First-principles data

Crystal  Symmetry  Case  expt.  Method  Result
tetragonal zirconium(II) hydride  -  -  -  PBE  c13 106.8 GPa; c33 150.9 GPa; c44 31.62 GPa; Voigt-Reuss-Hill Poisson ratio ν_VRH 0.396; longitudinal acoustic velocity (polycrystalline average) 5.537 km/s; v_t (polycrystal) 2.301 km/s
bct Sn  I4/mmm  -  Sn (I41/amd): Poisson's ratio 0.34 (polycrystal, rolled), longitudinal speed of sound 3300 m/s, or 3.3 km/s (293 K); Sn (β-Sn (white), I41/amd): transverse speed of sound 1650 m/s (293 K)  WC  c13 47.12 GPa; c33 72.37 GPa; c44 13.83 GPa; Voigt-Reuss-Hill Poisson ratio ν_VRH 0.380; longitudinal acoustic velocity (polycrystalline average) 3.150 km/s; v_t (polycrystal) 1.388 km/s
rhombohedral YAlN2  No. 166  -  -  PBE  c13 86.56 GPa; c33 403.9 GPa; c44 97.82 GPa
tetragonal InYAl2N4  No. 111  -  -  PBE  c13 119.7 GPa; c33 208.5 GPa; c44 66.13 GPa; Voigt-Reuss-Hill Poisson ratio ν_VRH 0.326; longitudinal acoustic velocity (polycrystalline average) 6.812 km/s; v_t (polycrystal) 3.465 km/s
trigonal MgCdZnTe3  No. 156  -  -  PBE  c13 23.39 GPa; c33 67.01 GPa; c44 12.71 GPa; Voigt-Reuss-Hill Poisson ratio ν_VRH 0.321; longitudinal acoustic velocity (polycrystalline average) 3.411 km/s; v_t (polycrystal) 1.751 km/s
trigonal HgZnS2  No. 156  -  -  PBE  c13 39.65 GPa; c33 115.0 GPa; c44 19.30 GPa
tetragonal Cd2BeSSe2  No. 119  -  -  PBE  c13 47.02 GPa; c33 85.90 GPa; c44 29.30 GPa; Voigt-Reuss-Hill Poisson ratio ν_VRH 0.321; longitudinal acoustic velocity (polycrystalline average) 4.196 km/s; v_t (polycrystal) 2.157 km/s
trigonal NaCaLaBr6  No. 149  -  -  PBE  c13 15.98 GPa; c33 27.27 GPa; c44 12.16 GPa
tetragonal ZrTaC2  No. 123  -  -  r²SCAN  c13 123.0 GPa; c33 609.9 GPa; c44 190.0 GPa; Voigt-Reuss-Hill Poisson ratio ν_VRH 0.207; longitudinal acoustic velocity (polycrystalline average) 7.366 km/s; v_t (polycrystal) 4.477 km/s
AlB2-type yttrium diboride  No. 191  -  -  rev-vdW-DF2  c13 82.99 GPa; c33 338.6 GPa; c44 165.0 GPa; Voigt-Reuss-Hill Poisson ratio ν_VRH 0.149; longitudinal acoustic velocity (polycrystalline average) 8.520 km/s; v_t (polycrystal) 5.472 km/s
rhombohedral lithium metaarsenite  No. 166  -  -  PBE+D3(BJ)  c13 48.10 GPa; c33 157.1 GPa; c44 45.07 GPa
NbTiN2  P4/mmm  on the lattice of HfTiN2  -  PBEsol  c13 105.3 GPa; c33 551.4 GPa; c44 119.9 GPa; Voigt-Reuss-Hill Poisson ratio ν_VRH 0.252; longitudinal acoustic velocity (polycrystalline average) 8.229 km/s; v_t (polycrystal) 4.738 km/s
tetragonal CoCuAl2  No. 123  -  -  PBE  c13 124.5 GPa; c33 165.0 GPa; c44 114.6 GPa; largest single-site spin moment (m_max) 0.528 Bohr magnetons
TiTaC2  P4/mmm  -  -  r²SCAN  c13 124.1 GPa; c33 669.3 GPa; c44 211.2 GPa; Voigt-Reuss-Hill Poisson ratio ν_VRH 0.199; longitudinal acoustic velocity (polycrystalline average) 7.875 km/s; v_t (polycrystal) 4.830 km/s
TiO2  P42/mnm  on the lattice of SnO2  unstrained TiO2 (P42/mnm): C33 480 GPa, C44 124 GPa; unstrained TiO2 (rutile, P42/mnm): C13 149 GPa (single crystal, 293 K), Poisson's ratio 0.281 (single crystal, 298 K, Hill average from single-crystal constants, Brillouin scattering), longitudinal speed of sound 9.21 km/s (isotropic polycrystalline average), transverse speed of sound 5.14 km/s (polycrystal)  PBEsol  c13 82.41 GPa; c33 237.9 GPa; c44 83.55 GPa; Voigt-Reuss-Hill Poisson ratio ν_VRH 0.172; longitudinal acoustic velocity (polycrystalline average) 7.160 km/s; v_t (polycrystal) 4.508 km/s
tetragonal Al2AsSb  No. 115  -  -  PBEsol  c13 46.19 GPa; c33 92.39 GPa; c44 42.68 GPa
AuGaGeSe4  I-4  -  -  PBE  c13 25.89 GPa; c33 51.51 GPa; c44 23.44 GPa
hexagonal InGaS2  No. 187  -  -  vdW-DF-cx  c13 15.24 GPa; c33 45.44 GPa; c44 12.31 GPa; Voigt-Reuss-Hill Poisson ratio ν_VRH 0.262
tetragonal TaMoC2  No. 123  with the lattice vectors of ZrTaC2  -  r²SCAN  c13 103.2 GPa; c33 445.4 GPa; c44 146.5 GPa; Voigt-Reuss-Hill Poisson ratio ν_VRH 0.212; longitudinal acoustic velocity (polycrystalline average) 6.261 km/s; v_t (polycrystal) 3.784 km/s
trigonal lanthanum yttrium sulfide  No. 156  -  -  PBEsol  c13 55.65 GPa; c33 64.03 GPa; c44 42.44 GPa; Voigt-Reuss-Hill Poisson ratio ν_VRH 0.372; longitudinal acoustic velocity (polycrystalline average) 4.506 km/s; v_t (polycrystal) 2.034 km/s
ScAl2GaO6  R3  -  -  PBEsol  c13 123.0 GPa; c33 344.4 GPa; c44 102.7 GPa; Voigt-Reuss-Hill Poisson ratio ν_VRH 0.289; longitudinal acoustic velocity (polycrystalline average) 8.837 km/s; v_t (polycrystal) 4.816 km/s
trigonal MgCd3S2Se2  No. 156  -  -  PBEsol+D3  c13 50.76 GPa; c33 93.46 GPa; c44 10.44 GPa; Voigt-Reuss-Hill Poisson ratio ν_VRH 0.406; longitudinal acoustic velocity (polycrystalline average) 4.108 km/s; v_t (polycrystal) 1.631 km/s
Al3PAs2  P3m1  -  -  LDA  c13 42.39 GPa; c33 154.7 GPa; c44 37.60 GPa
Al3P2As  I-4m2  -  -  PBE+D4  c13 62.35 GPa; c33 123.6 GPa; c44 60.23 GPa; Voigt-Reuss-Hill Poisson ratio ν_VRH 0.266; estimated Vickers hardness (empirical correlation) 6.964 GPa; longitudinal acoustic velocity (polycrystalline average) 7.112 km/s